First-principles data

DFT-LDA run on InAlNSb [R3m], ε_biax = +1% in the (0001) plane finished: volume = 21.1 Å³/atom
CHGNet 0.3.0 (machine-learned potential) run on AlSb [P4/mmm] finished: volume = 22.8 Å³/atom [measured: AlSb (F-43m): volume 28.86 Å³/atom (diffraction)]
PET-OMat-S (machine-learned potential) run on Hg2SSe [Pmn21] finished: volume = 28.9 Å³/atom
GGA-PBE run on Ba2Ti2Co2As4O [I4/mmm], ε_biax = +1.2% in the (001) plane finished: volume = 20.3 Å³/atom